Computed values

- Be4Mg3Te7 [C2, monoclinic]: HSE06 calculated electronic band gap 2.84 eV
- SnNa2Cs2Si11As10P2 [Pm, monoclinic]: r2SCAN bulk modulus K 28 GPa
- Zr3N4 (21-30) [P63/m, hexagonal]: r2SCAN specific surface energy 1.17 J/m^2
- Ca3HgO6 [C2, monoclinic]: HSEsol ΔH_f -1.97 eV/atom
- MgCN2 [R-3m, rhombohedral]: HSE06 V/N 10.9 Å³/atom
- AsO [P3m1, trigonal]: r2SCAN+rVV10 bulk modulus K 8 GPa
- RhEr2As2 (0001) [P63/mmc, hexagonal]: r2SCAN+rVV10 specific surface energy 1.40 J/m^2
- Mo2Cs3O8 [P1, triclinic]: r2SCAN+U V/N 22.2 Å³/atom
- Ta2O5 [Pnma, orthorhombic]: HSE06 V/N 17.8 Å³/atom; vs measured: Ta2O5 (Pmmm): volume = 12.73 Å³/atom (diffraction)
- In3Mg20Ba6 [Imm2, orthorhombic]: r2SCAN maximum atomic magnetic moment μ_max 0.03 μB, spontaneous magnetization 0.01 T, abs(P(E_F)) 1 %
- MnSr2O3I [P4/nmm, tetragonal]: r2SCAN+rVV10 theoretical density 5.30 g/cc, E_compound − E_competing phases 31 meV per atom, cohesive energy E_c 5.06 eV/atom, total density of states (TDOS) at E_F 0.16 per eV per atom
- Ni2SiO4 [Pnma], (010) surface, slab: large: learned potential, on a structure that it relaxed and DFT didn't E_ads of OH (MLIP energy and geometry, no DFT relaxation) 1.17 eV